DFT results

With r2SCAN meta-GGA, we obtain for Ge2SSe3 in C2 a lattice constant a of 10.97 Å, a lattice constant b of 5.948 Å, a lattice constant c of 5.848 Å, a density of 4.208 g/cm³, a mean distance to the nearest neighbour of 2.303 Å and a β of the conventional cell of 121.1 °.

Calculations on wurtzite BAs in P63mc (at 8 GPa) with r2SCAN meta-GGA yield a lattice constant a of 3.310 Å, a lattice constant c of 5.487 Å, a density of 5.468 g/cm³, a mean distance to the nearest neighbour of 2.033 Å, a shortest distance from B to its first shell of neighbours of 2.033 Å and a longest distance from B to its first shell of neighbours of 2.051 Å. In experiments on BAs (F-43m) at ambient pressure, the density is 5.22 g/cm³.

With r2SCAN meta-GGA, we obtain for La2ZrScGe2 in Immm (at 8 GPa) a lattice constant a of 4.175 Å, a lattice constant b of 4.203 Å, a lattice constant c of 15.87 Å, a density of 6.668 g/cm³, a mean distance to the nearest neighbour of 2.923 Å and a shortest distance from Ge to its first shell of neighbours of 2.823 Å.

With r2SCAN meta-GGA, we obtain for CaScCu2Pb2 in P-3m1 (+0.5% biaxial strain in the (0001) plane) a lattice constant a of 4.526 Å, a lattice constant c of 7.545 Å, a density of 7.774 g/cm³, a mean distance to the nearest neighbour of 2.815 Å, a shortest distance from Ca to its first shell of neighbours of 3.292 Å and a longest distance from Ca to its first shell of neighbours of 3.772 Å.

Calculations on NaTlSe2 in P-6m2 with DFT (PBEsol) yield a lattice constant a of 4.670 Å, a lattice constant c of 5.917 Å, a density of 5.725 g/cm³ and a mean distance to the nearest neighbour of 2.791 Å.

With HSE06 hybrid DFT, we obtain for chalcopyrite AgGaS2 in I-42d (+3% biaxial strain in the (110) plane) a lattice constant a of 5.789 Å, a density of 4.452 g/cm³, a mean distance to the nearest neighbour of 2.374 Å, a shortest distance from Ag to its first shell of neighbours of 2.579 Å, a longest distance from Ag to its first shell of neighbours of 2.631 Å and a strain normal to the (110) plane of -2.420 %. In experiments on unstrained AgGaS2 (I-42d), a = 5.757, c = 10.304 Å (X-ray diffraction). In experiments on unstrained AgGaS2 (chalcopyrite, I-42d), the density is 4.72 g/cm³ (X-ray).

With r2SCAN meta-GGA, we obtain for chalcopyrite AgAlS₂ in I4̄2d, No. 122 ((110) biaxial strain, ε = -1.2%) a lattice constant a of 5.723 Å, a lattice constant c of 10.22 Å, a density of 3.951 g/cm³, a mean distance to the nearest neighbour of 2.322 Å, a shortest distance from Ag to its first shell of neighbours of 2.549 Å and a longest distance from Ag to its first shell of neighbours of 2.559 Å. In the lab, unstrained AgAlS2 (chalcopyrite, I-42d) shows a = 5.69 Å (X-ray diffraction) and a density of 3.94 g/cm³.

With r2SCAN meta-GGA, we obtain for ScInAl₂N₄ in P2/m, No. 10 ((001) biaxial strain, ε = +2%) a lattice constant a of 5.363 Å, a lattice constant b of 3.123 Å, a lattice constant c of 5.311 Å, a density of 5.347 g/cm³, a mean distance to the nearest neighbour of 2.136 Å and a shortest distance from In to its first shell of neighbours of 2.273 Å.

Calculations on NaAlSnTeSe₃ in P1, No. 1 (at a pressure of 6 GPa) with r2SCAN meta-GGA yield a lattice constant a of 6.399 Å, a lattice constant b of 6.276 Å, a lattice constant c of 6.662 Å, a density of 4.992 g/cm³, a mean distance to the nearest neighbour of 2.480 Å and a shortest distance from Sn to its first shell of neighbours of 2.498 Å.

Calculations on SrPdAuSi₂ in I4̄m2, No. 119 with r2SCAN meta-GGA yield a lattice constant a of 4.375 Å, a lattice constant c of 9.985 Å, a density of 7.771 g/cm³, a mean distance to the nearest neighbour of 2.648 Å, a shortest distance from Pd to its first shell of neighbours of 2.536 Å and a longest distance from Pd to its first shell of neighbours of 2.536 Å.

With HSE06 hybrid DFT, we obtain for NaLiZnS2 in P3m1 a lattice constant a of 3.956 Å, a lattice constant c of 6.800 Å, a density of 2.873 g/cm³ and a mean distance to the nearest neighbour of 2.448 Å. Experiment gives NaLiZnS2 (P-3m1) a density of 2.885 g/cm³ (calculated from X-ray cell).

Calculations on In₃GaAlAs₅ in R3m, No. 160 with r2SCAN meta-GGA yield a lattice constant a of 4.196 Å, a lattice constant c of 51.48 Å, a density of 5.177 g/cm³ and a mean distance to the nearest neighbour of 2.528 Å.

Calculations on Ga3PAs2 in P3m1 (+0.5% uniaxial strain along [0001]) with r2SCAN meta-GGA yield a lattice constant a of 3.951 Å, a lattice constant c of 9.741 Å, a density of 4.917 g/cm³, a mean distance to the nearest neighbour of 2.407 Å, a shortest distance from As to its first shell of neighbours of 2.434 Å and a longest distance from As to its first shell of neighbours of 2.461 Å.

Calculations on Y₅In in P4/mmm, No. 123 with DFT (PBEsol) yield a lattice constant a of 3.532 Å, a lattice constant c of 14.11 Å, a density of 5.277 g/cm³ and a mean distance to the nearest neighbour of 3.378 Å.

With r2SCAN meta-GGA, we obtain for ordered AlP₀.₈Sb₀.₂ in I4̄, No. 82 ((001) biaxial strain, ε = -3%) a lattice constant a of 8.592 Å, a lattice constant c of 5.767 Å, a density of 2.969 g/cm³, a mean distance to the nearest neighbour of 2.373 Å, a shortest distance from Sb to its first shell of neighbours of 2.598 Å and a longest distance from Sb to its first shell of neighbours of 2.598 Å.

With r2SCAN meta-GGA, we obtain for BaVN₃ in Cmcm, No. 63 a lattice constant a of 4.229 Å, a lattice constant b of 12.79 Å, a lattice constant c of 5.774 Å, a density of 4.900 g/cm³, a mean distance to the nearest neighbour of 1.827 Å and a shortest distance from Ba to its first shell of neighbours of 2.852 Å.

With r2SCAN meta-GGA, we obtain for Y₃Ag₂Al in P3̄m1, No. 164 a lattice constant a of 5.115 Å, a lattice constant c of 6.318 Å, a density of 5.910 g/cm³ and a mean distance to the nearest neighbour of 3.084 Å.

Calculations on Ba₅Ta₄O₁₅ in P3̄m1, No. 164 with HSE06 hybrid DFT yield a lattice constant a of 5.790 Å, a lattice constant c of 11.86 Å, a density of 7.958 g/cm³, a mean distance to the nearest neighbour of 2.090 Å, a shortest distance from Ta to its first shell of neighbours of 1.846 Å and a longest distance from Ta to its first shell of neighbours of 2.073 Å. When it is measured, a = 5.79, c = 11.802 Å (powder XRD).

Calculations on In2Se5 in I4/m with r2SCAN meta-GGA yield a lattice constant a of 7.474 Å, a lattice constant c of 7.043 Å, a density of 5.272 g/cm³, a mean distance to the nearest neighbour of 2.635 Å and a mean distance from Se to its 3 nearest neighbours of 2.650 Å.

Calculations on YNbSe₄ in C2/c, No. 15 ((010) biaxial strain, ε = +1%) with r2SCAN meta-GGA yield a lattice constant a of 8.242 Å, a lattice constant b of 14.04 Å, a lattice constant c of 6.506 Å, a density of 5.464 g/cm³, a mean distance to the nearest neighbour of 2.589 Å and a shortest distance from Nb to its first shell of neighbours of 2.447 Å.

Calculations on NbNi2 in Immm (+1.2% biaxial strain in the (001) plane) with r2SCAN meta-GGA yield a lattice constant a of 2.838 Å, a lattice constant b of 3.530 Å, a lattice constant c of 7.803 Å, a density of 8.934 g/cm³, a mean distance to the nearest neighbour of 2.573 Å and a shortest distance from Ni to its first shell of neighbours of 2.573 Å.

With r2SCAN meta-GGA, we obtain for In3AlSe6 in R3 a lattice constant a of 6.800 Å, a lattice constant c of 18.29 Å, a density of 5.748 g/cm³, a mean distance to the nearest neighbour of 2.614 Å, a shortest distance from Al to its first shell of neighbours of 2.556 Å and a longest distance from Al to its first shell of neighbours of 2.618 Å.

Calculations on SrIn₂Se₄ in I422, No. 97 with r2SCAN meta-GGA yield a lattice constant a of 7.866 Å, a lattice constant c of 6.712 Å, a density of 5.063 g/cm³, a mean distance to the nearest neighbour of 2.713 Å and a mean distance from In to its 4 nearest neighbours of 2.608 Å.

Calculations on Ge₂Si in I4̄m2, No. 119 with r2SCAN meta-GGA yield a lattice constant a of 3.954 Å, a lattice constant c of 16.72 Å, a density of 4.405 g/cm³, a mean distance to the nearest neighbour of 2.412 Å, a shortest distance from Si to its first shell of neighbours of 2.404 Å and a longest distance from Si to its first shell of neighbours of 2.409 Å.